Computed values

tetragonal SrCaMn<sub>2</sub>Bi<sub>4</sub> (No. 99), +2.4% uniaxial strain along [100]; PET-OMat-S (machine-learned potential) (remark: not the ground state); E<sub>strain</sub>: 2.752 meV per atom; uniaxial stress (tension positive): 1.259 GPa
TaAsO (C2/m); SevenNet-l3i5 (machine-learned potential); volume per atom: 20.2 A^3/atom
TiSnSe<sub>4</sub>, 2D sheet; PBE+SOC; WF: 5.88 eV
cubic IrCoAgAl (No. 216), on the lattice of IrCoNiAl; GGA-PBE; mean density of states in a window of roughly ±0.2 eV centred on E<sub>F</sub>: 0.918 states/eV per atom; Fermi velocity averaged over the Fermi surface: 2.935 10⁵ m/s; spin polarisation near the Fermi level: -65.63 %; maximum local spin moment: 0.957 μ_B; direction-averaged ω<sub>p</sub>: 5.069 eV; product of resistivity and electron mean free path, averaged over directions: 8.876 10⁻¹⁶ Ω m²
TaMoS3Se (P3m1); PET-OMAD-S (machine-learned potential) (remark: doubtful: it includes the strain energy of another functional's geometry); enthalpy of formation: -0.98 eV/atom
low quartz (silicon dioxide), +0.75% biaxial strain in the (0001) plane; PBE+D3(BJ); volume per atom: 12.3 A^3/atom [experimental value: unstrained SiO2 (P3121): volume 12.58 Å³/atom (diffraction)]
NiAs2 (C2/c); GGA-PBEsol; computed band-gap energy: 0.28 eV [experimental value: NiAs2 (β, rammelsbergite, marcasite type, Pnnm): band gap 0.05 eV (ceramic, thermal gap, approximate, from data at 400-500 K, resistivity vs temperature)]
monoclinic Nb<sub>3</sub>Co<sub>3</sub>SnGeSi<sub>2</sub> (No. 6); rev-vdW-DF2; volume per atom: 15.6 A^3/atom
W<sub>2</sub>SeTe<sub>3</sub>, 2D sheet, +3% uniaxial strain in its plane, at right angles to a shortest lattice vector; LDA; E<sub>strain</sub>: 9.139 meV per atom; uniaxial stress (tension positive): 2.848 N/m
tetragonal aluminium niobate (AlNbO<sub>4</sub>) (No. 119); r²SCAN; enthalpy of formation: -3.07 eV/atom
PtS (P42/mmc); GGA-PBEsol; unit-cell edge length a: 3.474 Å; c lattice constant: 6.068 Å; ρ<sub>calc</sub>: 10.30 g/cm^3; average nearest-neighbor distance ⟨d<sub>NN</sub>⟩: 2.306 Å [experimental value: a = 3.469, c = 6.109 Å (tetragonal, B17), density 10.25 g/cm³ (tetragonal, 298 K)]
orthorhombic Co<sub>2</sub>PdNi (No. 65); EAM (force field); bulk modulus B: 167 GPa
orthorhombic Li<sub>2</sub>Mn<sub>3</sub>B<sub>2</sub> (No. 55); GGA-PBE; unit-cell edge length a: 5.556 Å; unit cell dimension b: 8.984 Å; c lattice constant: 2.838 Å
SrSnF<sub>2</sub>I<sub>2</sub>, 2D sheet, on the lattice of CaSnF2I2; GGA-PBEsol (remark: doubtful); CBM depth below vacuum: 3.77 eV
ilmenite-type LN (No. 148), +1.2% biaxial strain in the (10-10) plane; PET-OMAD-S (machine-learned potential); volume per atom: 11.2 A^3/atom [experimental value: unstrained LiNbO3 (R-3): volume 11.26 Å³/atom (diffraction)]
cubic strontium tin oxide, +1% uniaxial strain along [111]; LDA; m<sub>e</sub>*: 0.17 m_0
trigonal Cd<sub>2</sub>SSe (No. 156), +1% biaxial strain in the (0001) plane, other dimensions held; GGA-PBEsol; average nearest-neighbor distance ⟨d<sub>NN</sub>⟩: 2.582 Å; minimum first-shell coordination distance d<sub>min</sub> of Cd: 2.539 Å; longest Cd bond length in the first coordination shell: 2.654 Å
Na2TaNbO6 (C2); MACE-MPA-0 (machine-learned potential) (remark: without LO-TO splitting); maximum zone-center phonon frequency (no LO-TO splitting): 724 cm^-1
HInO2 (Pa-3); LAK; volume per atom: 9.7 A^3/atom [experimental value: HInO2 (Pmn21): volume 9.80 Å³/atom (diffraction)]
trigonal Mg<sub>3</sub>SeTe<sub>2</sub> (No. 164); r²SCAN (remark: doubtful: it includes the strain energy of another functional's geometry); enthalpy of formation: -1.11 eV/atom
rhombohedral Pt<sub>2</sub>Ru<sub>2</sub>GeSi (No. 160); GGA-PBE (remark: doubtful: it includes the strain energy of another functional's geometry); enthalpy of formation: -0.26 eV/atom
Fe3RuPtNi (P3m1); LDA (remark: not the ground state); enthalpy of formation: 0.10 eV/atom
orthorhombic NbW<sub>2</sub>Mo<sub>2</sub> (No. 42); GGA-PBE; volume per atom: 16.4 A^3/atom
triclinic TiVP<sub>4</sub>O<sub>14</sub> (No. 1), +2% biaxial strain in the (001) plane; GGA-PBE; longest O bond length in the first coordination shell: 1.630 Å; relative change in the (001) interplanar spacing: -1.634 %
rhombohedral Hg<sub>2</sub>SSe (No. 166); RPBE; mean density of states in a window of roughly ±0.2 eV centred on E<sub>F</sub>: 0.499 states/eV per atom; Fermi velocity averaged over the Fermi surface: 4.899 10⁵ m/s
orthorhombic IrCu (No. 65); GGA-PBEsol; enthalpy of formation: 0.22 eV/atom
aluminium nitride (AlN), +1% uniaxial strain along [11-20]; revPBE+D3(BJ); volume per atom: 10.3 A^3/atom [experimental value: unstrained AlN (P63mc): volume 10.43 Å³/atom (diffraction)]
trigonal WReSe<sub>3</sub>Te (No. 156), at 6 GPa; GGA-PBEsol; mean density of states in a window of roughly ±0.2 eV centred on E<sub>F</sub>: 0.571 states/eV per atom
demicheleite-(Cl) (bismuth sulfide chloride) (No. 62), at 3 GPa; PBE+D3; computed band-gap energy: 1.65 eV [experimental value: BiSCl (Pnma) at ambient pressure: band gap 1.89 eV (experimental value quoted from Springer Materials)]
monoclinic Ni<sub>4</sub>GeSi<sub>3</sub> (No. 4), at 2 GPa; r²SCAN; mean density of states in a window of roughly ±0.4 eV centred on E<sub>F</sub>: 0.267 states/eV per atom
rhombohedral TaNb<sub>2</sub>N<sub>3</sub> (No. 155), -3% biaxial strain in the (0001) plane, other dimensions held; GGA-PBEsol; lowest zone-center optical phonon frequency (negative if imaginary): 261.9 cm^-1
trigonal NbSiC<sub>2</sub> (No. 156), -1.6% biaxial strain in the (0001) plane; PET-OMat-S (machine-learned potential); E<sub>strain</sub>: 6.798 meV per atom; mean biaxial stress (tension positive): -5.633 GPa